## Y2ScTiO6 (I4/m)
GGA-PBE results
total magnetic moment per atom: 0.08 μ_B/atom

## titanium disilicide (Fm3̄m)
GGA-PBE results
total magnetic moment per atom: 0.11 μ_B/atom

## AlBa₂O₆Os (Fm3̄m)
DFT-LDA results
remark: not the ground state
total magnetic moment per atom: 0.15 μ_B/atom

## HfO₆Pb₂Ru (C2/m)
r2SCAN+rVV10 results
total magnetic moment per atom: 0.20 μ_B/atom

## AgF₆MnRb₂ (Fm3̄m), +1.6% [111] uniaxial strain
optB86b-vdW results
total magnetic moment per atom: 0.40 μ_B/atom

## filled skutterudite Fe₄LaSb₁₂
GGA-PBEsol results
total magnetic moment per atom: 0.05 μ_B/atom

## FeNbO4 (Cmmm), spins ferromagnetic
PW91 results
total magnetic moment per atom: 0.81 μ_B/atom

## BaLaFe2O6 (Fm-3m), -1% uniaxial strain along [111]
GGA-PBEsol results
total magnetic moment per atom: 0.65 μ_B/atom

## gadolinium nitride (Fm3̄m)
GGA-PBE results
total magnetic moment per atom: 3.50 μ_B/atom
expt.: saturation moment per atom 3.3 μB (0 K)

## Co₂Ni₄Pd (R3̄m), +2.4% biaxial strain parallel to (0001), zero out-of-plane strain
GGA-PBE results
total magnetic moment per atom: 0.92 μ_B/atom

## CrSb2 (Pnn2)
LAK results
total magnetic moment per atom: 0.00 μ_B/atom
expt.: CrSb2 (I4/mcm): saturation moment per atom 0.4 μB (saturation moment)

## AsMnPt (P4₂/mmc)
revTPSS results
total magnetic moment per atom: 1.51 μ_B/atom

## VCuBr2F (P2/m)
DFT-LDA results
total magnetic moment per atom: 0.60 μ_B/atom

## CoIn₂La (Cmcm)
GGA-PBE results
total magnetic moment per atom: 0.06 μ_B/atom

## cubic perovskite neodymium cobaltite
GGA-PBE results
remark: doubtful
total magnetic moment per atom: 0.29 μ_B/atom

## InMnNiSn (F4̄3m)
PW91 results
total magnetic moment per atom: 1.00 μ_B/atom

## MnPd2Sb (P4/mmm), spins alternating (100) planes
AM05 results
total magnetic moment per atom: 0.00 μ_B/atom
expt.: MnPd2Sb (L21): saturation moment per atom 1.1 μB (spontaneous magnetisation at 4.2 or 5 K)

## O₆RuScSr₂ (R3̄)
AM05 results
total magnetic moment per atom: 0.28 μ_B/atom

## Cs₂Mn₂O₄Zn (C2/c)
r²SCAN results
total magnetic moment per atom: 0.00 μ_B/atom

## MnNbS₄ (Amm2), +1.6% equibiaxial strain in (100)
GGA-PBE results
total magnetic moment per atom: 0.00 μ_B/atom

## Cr₃KO₈ (C2/m), FM spin arrangement
GGA-PBE results
total magnetic moment per atom: 0.25 μ_B/atom

## Ba₃P₃V (P2₁/c)
GGA-PBE results
total magnetic moment per atom: 0.00 μ_B/atom

## Fe₂OPbS₂ (Pmmn), using the BaFe₂OS₂ cell parameters
SCAN results
total magnetic moment per atom: 1.33 μ_B/atom

## AlMnRuTa (F4̄3m)
r²SCAN results
total magnetic moment per atom: 0.25 μ_B/atom